First-principles data

At the HSE06 level, a slab cut parallel to the (110) plane of HgTl (approximately 11 Å thick, with Li on the outermost Hg sites) shows a calculated band gap of 0.0 eV. According to B1WC, ordered BaSe0.8Te0.2 [Immm, #71] has a calculated band gap of 2.6 eV. According to HSE06, the (001) facet of Ba2In2O5 (barium indium oxide) [C2/m, #12] (11.9 Å slab) has a calculated band gap of 2.6 eV. Experimentally, Ba2In2O5 (Ima2) has an optical gap of 2.94 eV (at an unstated temperature, by diffuse reflectance spectroscopy, on a polycrystal). According to HSE06, Co3PtNi2 (110) [C2/m, #12] (9.7 Å slab) has a calculated band gap of 0.0 eV. At the HSE12s level, V5RhPt4 [P4/mmm, #123] shows a calculated band gap of 0.0 eV. According to HSE06, Y3RhPd2InSn2 (010) [Amm2, #38] (13.3 Å slab) has a calculated band gap of 0.0 eV. According to HSE06, the (010) surface of FeCoPt2 [Cm] (8.0 Å film) has a calculated band gap of 0.0 eV. At the GW (G0W0@PBE) level, Pb2SO5 [C2/m] shows a calculated band gap of 4.4 eV. According to HSE06+D3(BJ), USbAsO6 [Cm, #8] has a calculated band gap of 2.9 eV. At the GGA-PBEsol level, ZrHf2Se3S3 [Cm] shows a calculated band gap of 0.6 eV. According to GGA-PBEsol, Cu4Mo3WO14 [P1, #1] (remark: doubtful: the cell isn't fully relaxed) has a calculated band gap of 0.5 eV. According to r²SCAN, Pb2O3 (dilead trioxide) [Pnma, #62] has a calculated band gap of 0.7 eV.